Calculated properties

Formula & Symmetry & Case & Functional & Remark & Result & experimental value \\
\hline
MgZnO₂ & P3m1 & - & HSE06 & - & calculated electronic band gap 3.51 eV & MgZnO2 (alloy, P63mc): band gap = 4.5 eV (film) \\
tetragonal WO3 & P4/ncc & Mo substituting for W, 1 in 8 & PBE & doubtful: it includes the strain energy of another functional's geometry & ΔE_sub 0.77 eV & - \\
LaMnFeIr₂As₁₂ & P1̄ & - & HSE06 & - & calculated electronic band gap 0.76 eV & - \\
orthorhombic MgSiN₂(010) & - & 6.5 Å film & LDA & - & electron affinity (EA) 2.84 eV & - \\
half-Heusler TiFeSb & - & - & PBE & - & lattice parameter a 5.970 Å & - \\
HgZnS₂(112̄0) & R3m & 4.0 Å film & r2SCAN & - & average nearest-neighbor distance 2.313 Å; distance between the top and bottom atomic planes of the slab 2.561 Å; minimum nearest-neighbour distance 2.247 Å & - \\
trigonal K₂GeF₆(101̄0) & - & 9.7 Å film & PBEsol & - & electron affinity (EA) 1.37 eV & - \\
Nb4S3Se5 & P3m1 & As substituting for Se (site 5 of 5), 1 in 15 & LDA & - & electronic DOS in a window of about ±0.4 eV centered on the Fermi energy 0.720 states/eV per atom & - \\
ThGaSi & I-4m2 & (100) surface, 6.2 Å film & PBEsol & - & calculated electronic band gap 0.00 eV & - \\
Nb & Im3̄m & neutral hydrogen interstitial, 32-atom cell, from the pure elements & rSCAN & doubtful: it includes the strain energy of another functional's geometry & defect formation enthalpy ΔHf -0.59 eV & - \\
Na4MoWO8 & F-43m & - & HSE06@PBE & - & calculated electronic band gap 6.38 eV & - \\
RuCoSi₂(110) & P4/mmm & 8.1 Å film & RPBE & - & WF 4.47 eV & - \\
BaPbCaWO6 & I-4 & - & r2SCAN+rVV10 & - & mean atomic volume 14.3 Å3/atom & - \\
AlH3 & Fd-3m & neutral H vacancy, 64-atom cell, Al-rich & PET-OMat-S+D3(BJ) (machine-learned potential) & - & defect formation enthalpy ΔHf 0.99 eV & - \\
In2PSb & R3m & Si substituting for In (next to 3 P and 1 Sb), 1 in 14 & PBE & - & lattice parameter a 4.447 Å; lattice parameter c 21.64 Å; average of the 4 shortest interatomic distances from the doping site 2.457 Å; volume change per atom -1.272 % & - \\
CdSnS₃ & R3m & nanosheet, 3 layers & PBE+D3(BJ) & - & average nearest-neighbor distance 2.561 Å; height difference Δz between the highest and lowest atoms 23.18 Å; mean layer spacing 8.515 Å & - \\
MgCd₂Te₃(112̄0) & P3m1 & 7.0 Å film & RPBE & - & ionization potential 5.34 eV & - \\
Al₂GaN₃ & I4/mmm & oxygen-for-nitrogen substitution (next to 2 Al and 4 Ga), 1 in 15 & PBEsol & - & ΔE_sub -0.74 eV & - \\
Hf4CoIr3Sb4 & P-43m & Te substituting for Sb, 1 in 8 & r2SCAN & - & lattice parameter a 6.239 Å; average of the 10 shortest interatomic distances from the doping site 2.967 Å; volume change per atom 0.331 % & - \\
InGaAlAs₃(112̄0) & P3m1 & 10.3 Å film & revPBE & - & γ_surf 0.48 J/m2 & - \\
TaNb₃As₃P & P1 & - & PBE & - & energy relative to the composition-weighted average of Nb₄As₃P and Ta₄As₃P in their C2 forms -0.481 meV atom⁻¹ & - \\
Si₄CGe₃ & Cm & neutral silicon-site vacancy (site 1 of 4), 32-atom cell, from the pure elements & r2SCAN & - & defect formation enthalpy ΔHf 1.86 eV & - \\
BaCO₃(001) & Pnma & 13.3 Å film & LDA & - & average nearest-neighbor distance 1.557 Å; distance between the top and bottom atomic planes of the slab 11.60 Å; minimum nearest-neighbour distance 1.273 Å & - \\
TiCu₂ & - & (001)-oriented slab, about 9 Å thick (on the ordered crystal's own axes), with Co for the outermost Cu & LDA & - & WF 4.54 eV & - \\
Li₃Zn₂SbO₆(010) & C2/m & 9.2 Å film & PBE0@PBE & - & electron affinity (EA) 2.71 eV & - \\
Ga2PAs & P-4m2 & (100) surface, 13.7 Å film & HSE06@PBE & - & calculated smallest valence-to-conduction band gap at the same k-point 1.857 eV & GaP0.5As0.5 (alloy, F-43m): smallest direct gap = 2.04 eV (polycrystal, 1e+17 carriers per cm³, 300 K, electroreflectance) \\
Ti₂CuAl₃(010) & Cm & 3.8 Å film & r2SCAN & - & WF 4.04 eV & - \\
galena (PbS) & Fm3̄m & (110) face, 14.6 Å film & optB86b-vdW & doubtful: it includes the strain energy of another functional's geometry & γ_surf 0.66 J/m2 & - \\
WMo₂ & - & (110)-oriented slab, about 9 Å thick & LDA & - & WF 4.96 eV & - \\
HgZnSSe & P3m1 & (11-20) surface, 4.0 Å film & PBEsol & - & average nearest-neighbor distance 2.338 Å; distance between the top and bottom atomic planes of the slab 2.810 Å; minimum nearest-neighbour distance 2.244 Å & - \\
Mo₄SSeTe₆ & Pm & - & LDA & - & Hill-averaged shear modulus GH 33.43 GPa; VRH Young's modulus 80.58 GPa; isotropic Poisson ratio (VRH) 0.205 & - \\
TaNbRu₂(110) & P4/mmm & 6.4 Å film & PBEsol & - & WF 4.69 eV & - \\